We ran DFT (r2SCAN) on Gd4La2O9 (C2/m) and found that its largest atomic moment is 6.84 μB, its magnetisation is 0.00 T and its lead of parallel spins over the best other order is -3 meV per magnetic atom.
We ran DFT (r2SCAN) on Zn9InC10N20 (P1) and found that its formation energy is -0.11 eV per atom.
When Li2MgSiTe2Se2 (P1) is calculated with hybrid DFT (HSE06), the calculated least direct gap is 2.99 eV and the calculated band gap with spin-orbit coupling is 2.90 eV.
When the point defect He_i in Pd3RuSc4 (P4/mmm) is calculated with DFT (r2SCAN), the binding energy of one added He atom is -2.67 eV, the volume that one added He atom takes up is 8.3 Å³ and the change of the cell's net moment with one He atom added is 0.00 μB.
When SnBa4Te5 (I4) is calculated with hybrid DFT (HSE06), the calculated least direct gap is 2.51 eV, the calculated band gap with spin-orbit coupling is 2.15 eV, the density is 5.17 g/cm³ and the energy above competing phases is 28 meV/atom.
In experiments on OsSbS (P21/c), the band gap is 1.2 eV (powder, 300 K, handbook value). We ran hybrid DFT (HSE06) on OsSbS (P2_1/c) and found that its calculated band gap is 1.93 eV.
When the (302) Al3Pt6Ge2Si surface (P2_1) is calculated with DFT (PBEsol), the surface energy is 1.56 J/m².
When ZnNi2Co2 (I4/mmm) is calculated with DFT (r2SCAN), the shear modulus is 93 GPa and the Young's modulus is 240 GPa.
When the point defect Ag_i in SnMg2Se4 (Cmmm) is calculated with r2SCAN+rVV10 (remark: may include the filling of a band), the binding energy of one added Ag atom is -0.18 eV.
We ran DFT (r2SCAN) on the (221) surface of Cd3GeTe4 (P-43m) (remark: may be polar) and found that its surface energy is 0.28 J/m².
When ScZr3C2NHF (R3m) is calculated with DFT (r2SCAN), the volume is 12.1 Å³ per atom.
We ran r2SCAN+U on Mo11CoBa12O48 (C2) and found that its volume is 16.7 Å³ per atom.
When antifluorite dirubidium selenide (Fm-3m) is calculated with hybrid DFT (HSE06), the calculated least direct gap is 2.98 eV.
We ran DFT (r2SCAN) on the (150) CoSrGe2 surface (Cmcm) and found that its surface energy is 0.83 J/m².
When AuCs3I2 (P-3m1) is calculated with r2SCAN+rVV10, the formation energy is -1.29 eV per atom.
We ran r2SCAN, against HSE06's band edges on interstitial Cu in Sc2SiO5 (P21/c) and found that its defect's donor level, below the conduction-band bottom is 1.26 eV, its defect's acceptor level, above the valence-band top is 4.71 eV and its defect's deepest level, from the nearer band edge is 2.05 eV.